Simulation summary

HSE06 predicts that La2GeI2 (space group R-3m) has a calculated Eg of 0.66 eV.
DD-RSH-CAM with spin-orbit coupling predicts that Br3 Cd2 (space group No. 164) has a calculated Eg of 3.29 eV.
r2SCAN+rVV10 predicts that Ba4Ag3F11 (space group Immm) has a calculated Eg of 2.08 eV.
HSE06 gives TlAlF4 (space group P4/mmm) a calculated Eg of 5.48 eV.
PBE gives B2 HfRu a calculated Eg of 0.00 eV.
GW (G0W0 from r2SCAN) predicts that F6 Mg1 Si1 (space group No. 148) has a calculated Eg of 13.69 eV.
r²SCAN predicts that Cs1 P2 Rh2 (space group No. 139) has a calculated Eg of 0.00 eV.
HSE06 gives cubic double perovskite Sr2GaSbO6 a calculated Eg of 2.90 eV. Experiment gives Sr2GaSbO6 (I4/m) a band gap of 3.52 eV (powder, 295 K, diffuse reflectance).
HSE06 predicts that MgCdTe2 (space group R3m) has a calculated Eg of 2.16 eV.
GW (G0W0 from r2SCAN) predicts that Be2 O3 Zn1 (space group No. 36) has a calculated Eg of 6.74 eV.
an optimally tuned hybrid with spin-orbit coupling predicts that calcite-type GaBO3 (space group R-3c) has a calculated Eg of 7.52 eV.
r²SCAN predicts that perovskite NaSbO3 has a calculated Eg of 2.12 eV. Experiment gives NaSbO3 (ilmenite, R-3) a band gap of 3.6 eV.